crystal  symmetry  system  method  result  lab value
GaTeCl  Pca2$_1$  -  HSE  theoretical least direct gap 3.47 eV  -
Ge2SeS  Pmc21  -  HSE  theoretical least direct gap 1.68 eV  Ge2SeS (alloy, Pnma): smallest direct gap = 1.38 eV (polarised absorption and photoreflectance)
Na$_3$SbSeS$_3$  R3m  -  r²SCAN  density 3.16 g/cm³; energy above competing phases 3 meV/atom; cohesive energy 3.07 eV/atom  -
Li$_2$Pt$_2$B  P4/mbm  -  GGA-PBEsol  density 10.25 g/cm³; states at Fermi level 0.18 per eV per atom  -
HgIn  P4/mmm  -  GGA-PBE  volume 27 Å³/atom  HgIn (R-3m): volume = 24.12 Å³/atom (diffraction)
MgRh$_2$Zn  Fm$\bar{3}$m  -  GGA-PBEsol  phonon-limited resistivity at 300 K along the best direction 6.63 μΩ cm; ratio of the highest to the lowest resistivity by direction 1.00; phonon-limited resistivity at 77 K by Ziman's formula 1.22 μΩ cm; rise of the phonon-limited resistivity with temperature at 300 K 0.35 % per K; Drude lifetime of the electrons at 300 K 16.2 fs; plasma energy in PBEsol 6.75 eV  -
Sr2SnB6S12  Cc  -  r²SCAN  volume 23 Å³/atom  -
ilmenite-type TiSnO$_3$  -  -  r²SCAN  volume 16 Å³/atom  -
CaTe2  P4/nmm  -  r2SCAN+rVV10  density 5.39 g/cm³; cohesive energy 3.52 eV/atom; states at Fermi level 0.649 per eV per atom  -
Mg$_5$InGa  C2/m  -  r²SCAN  density 3.38 g/cm³; energy above competing phases 2 meV/atom; cohesive energy 2.10 eV/atom; states at Fermi level 0.34 per eV per atom  -
GaThN  P4/nmm  -  r2SCAN+rVV10, from the optical spectrum  plasma energy of the free electrons 5.10 eV  -
bismuth sulfide  Pnma  -  r2SCAN+rVV10  static permittivity 56  Bi2S3 (Sb2S3 type, Pnma): static permittivity = 38 (single crystal, in the basal plane, 300 K, sum of infrared mode contributions, infrared reflectivity)
LiPtSn  F$\bar{4}$3m  -  r²SCAN  density 9.11 g/cm³; energy above competing phases 82 meV/atom; cohesive energy 4.09 eV/atom; states at Fermi level 0.44 per eV per atom  -
LaSbS$_3$  Pnma  -  r²SCAN  net moment 0.0 μB/atom  -
La2ThO4I2  I4/mmm  temperature: 300  Boltzmann equation in r2SCAN+D4  mean lattice thermal conductivity at 300 K by the Boltzmann equation in r2SCAN 5.88 W/(m K)  -
Ni$_4$Be$_2$H  P4/mmm  -  GGA-PBEsol  net moment 0.0 μB/atom  -